First-principles data

compound & space group & observed & theory & cell volume per atom [Å^3/atom] \\
\hline
NaCuSe & Cmme & NaCuSe (P4/nmm): volume 19.11 Å³/atom (diffraction) & DFT-PBEsol & 24.3 \\